According to r2SCAN+rVV10, Zr11Te8 in P2/m has a crystal density of 7.37 g cm⁻³, an E_compound − E_competing phases of 22 meV/atom, a cohesive energy E_c of 5.43 eV/atom and an electronic DOS g(E_F) of 0.47 per eV per atom.
At the DFT code (PBEsol) level, Si: silicon with 4 H added, structure a4dc60 shows an energy change from the start of -2.72 eV.
According to DFT (r2SCAN), Eu2NBr in R-3m, rhombohedral has a volume per atom of 22.5 Å3/atom.
At the DFT (r2SCAN) level, Sr2PtH2 in P-3m1 shows a volume per atom of 21.6 Å3/atom.
At the DFT-PBE level, lanthanum silver silicide (LaAg2Si2) in I4/mmm, tetragonal shows a volume per atom of 19.9 Å3/atom. Experimentally, it has a volume of 19.63 Å³/atom (diffraction).
According to hybrid DFT (HSE06), Cs3SbO4 in P21/m has a calculated smallest valence-to-conduction band separation at the same k-point of 4.55 eV.
According to VASP (PBE, half hole), the silicon dimer with bridging oxygen, capped with hydrogen on the left and OCH3 on the right has a right-atom Si 2p BE shift of 1.62 eV.
According to r2SCAN+rVV10, rubidium actinium rhodium arsenide (RbAcRh4As4) in P4/mmm, tetragonal has a net magnetization of 0.00 μB per atom.
According to DFT (r2SCAN), hafnium nitride (Hf5N6) in R-3m, rhombohedral has a volume per atom of 13.0 Å3/atom.
At the r2SCAN+rVV10 level, AlOBr in Pmmn, orthorhombic shows a crystal density of 4.15 g cm⁻³, an E_compound − E_competing phases of 50 meV/atom and a cohesive energy E_c of 5.07 eV/atom.
At the r2SCAN+rVV10 level, alpha-Ta5Si3 shows a volume per atom of 15.7 Å3/atom. Experiment gives it a volume of 15.44 Å³/atom (diffraction).
According to r2SCAN+rVV10, Hf2Sb3Te in P4/nmm, tetragonal has a crystal density of 9.68 g cm⁻³, an E_compound − E_competing phases of 129 meV/atom, a cohesive energy E_c of 4.54 eV/atom and an electronic DOS g(E_F) of 0.25 per eV per atom.